First-principles data

Task: estimate the MS2 result for rocksalt LaS (Fm3̄m, no. 225).
Answer: cell volume per atom 25 Å^3/atom
Experimentally, LaS (Fm-3m) has a volume of 24.24 Å³/atom (diffraction).

Task: estimate the optB88-vdW result for galena (PbS) (Fm-3m).
Answer: formation energy -0.6 eV/atom
In experiments on PbS (Fm-3m), the formation enthalpy is -100 kJ/mol (298 K).

Q: What does revTPSS give for alpha-Ca?
A: The isotropic modulus of rigidity is 8.94 GPa, the aggregate Young's modulus is 22.9 GPa, the orientation-averaged Poisson's ratio is 0.280, the elastic modulus C11 is 22.6 GPa, the elastic modulus C12 is 14.7 GPa and the elastic modulus C13 is 14.7 GPa.
In experiments on it, the shear modulus is 7.85 GPa (348 K), the Young's modulus is 19.6 GPa (α (fcc)), the Poisson's ratio is 0.31 (348 K), the C11 is 22.8 GPa (single crystal) and the C12 is 18.2 GPa.

Q: What does PBE give for rocksalt DyAs?
A: The formation energy is -1.5 eV/atom.
Experimentally, it has a formation enthalpy of -78.1 kcal/mol (NaCl structure).

Q: What does RPBE give for L21 SnMnPd₂?
A: The formation energy is -0.4 eV/atom.

Q: What does PBE give for CaCuP2O7 (P21/c)?
A: The total (electronic + ionic) dielectric constant is 9.
Experimentally, CaCuP2O7 (P21/c) has a static permittivity of 7.33 (ceramic, at microwave frequency).

Q: What does AM05 give for zincblende AlAs (remark: without LO-TO splitting)?
A: The ω_max(Γ) is 351 cm^-1.
Measurements on it find a highest zone-centre phonon of 363 cm⁻¹ (zinc blende, Raman).

Task: estimate the RPBE result for V2GeC (P63/mmc).
Answer: formation energy -0.5 eV/atom

Task: estimate the revPBE result for SrO2 (I4/mmm).
Answer: a 3.586 angstrom and cell parameter along the c axis 7.044 angstrom
In experiments on it, a = 5.03 Å (CaC2 type, larger face-centred tetragonal cell).

Task: estimate the r²SCAN0 result for tetragonal InTlSe₂ (I4/mcm, no. 140).
Answer: bulk modulus 29 GPa

Task: estimate the HSE06+D3 result for VCl3 (R-3).
Answer: V spin moment 1.73 μ_B

Task: estimate the HSEsol result for SrN₂O₆ (Pa3̄, no. 205).
Answer: calculated E_g (direct) 6.00 eV

Q: What does PBE0 give for SbSeI (Pnma, no. 62) (remark: the highest polar mode's)?
A: The zone-center transverse-optic mode frequency ω_TO is 232 cm^-1.

Task: estimate the r²SCAN result for GaF₃ (R3̄c, no. 167).
Answer: cell volume per atom 12 Å^3/atom
As measured, it has a volume of 11.77 Å³/atom (293 K, diffraction).

Task: estimate the PBEsol result for 1T-ZrS₂.
Answer: calculated band gap 0.8 eV
When ZrS2 (P-3m1) is measured, the band gap is 1.7 eV (1T).

Q: What does optB88-vdW give for kagome-staircase V₂Ni₃O₈?
A: The Ni spin moment is 1.46 μ_B.
Experimentally, V2Ni3O8 (Cmce) has an ordered moment of 2.28 μB (single crystal, for Ni, 0.1 K, single-crystal neutron diffraction).

Task: estimate the r²SCAN+D4 result for antifluorite Be₂B.
Answer: formation energy 0.0 eV/atom
Measurements on it find a formation enthalpy of -16.7 kcal/mol, or -0.241 eV/atom (298 K).

Q: What does PBE+D3 give for 2H-SnS2 (P-3m1) (remark: the highest of several in any direction)?
A: The zone-center LO phonon frequency is 348 cm^-1.

Task: estimate the HSE06 result for rutile RuO₂.
Answer: calculated E_g (direct) 0.65 eV

Q: What does vdW-DF-cx give for AgAsSe₂ (R3̄m, no. 166)?
A: The cell volume per atom is 21 Å^3/atom.
Experimentally, it has a volume of 22.54 Å³/atom (diffraction).

Q: What does PBE give for TaCaO₂N (Pmc2₁, no. 26)?
A: The cell volume per atom is 13 Å^3/atom.

Q: What does B3LYP give for zincblende MnS (remark: in its own antiferromagnetic order)?
A: The net spin moment is 0.0 Bohr magnetons per atom.

Task: estimate the revPBE result for Ni2ZrAl (Fm-3m).
Answer: formation energy -0.6 eV/atom

Task: estimate the PBEsol result for ZrTe₃O₈ (Ia3̄, no. 206).
Answer: cell volume per atom 15 Å^3/atom
Experimentally, ZrTe3O8 (Ia-3) has a volume of 15.06 Å³/atom (293 K, diffraction).